First-principles data

| formula | symmetry | system | functional | remark | result | lab value |
|---|---|---|---|---|---|---|
| Al3In | I4/mmm | Pb substituting for Al (site 2 of 2), 1 in 24 | rev-vdW-DF2 | - | substitution energy 0.70 eV | - |
| CoNiGeSi (001) surface | #4 | film thickness 13.6 Å | r2SCAN+rVV10 | - | work function 4.64 eV | - |
| TiN | #139 | neutral interstitial nitrogen, in-plane strain: -1% biaxial, plane: (001), cell size: 32 atoms, μ_N at the N-rich limit | WC | doubtful: it includes the strain energy of another functional's geometry | defect formation energy 4.81 eV | - |
| rhombohedral Sb2Se3 | #166 | 2D form, 3 layers thick | r2SCAN+D4 | - | ionization energy 5.29 eV | Sb2Se3 (orthorhombic, Pbnm setting, Pnma): ionisation energy 5.13 eV ((100) face, XPS valence band edge and secondary electron cut-off) |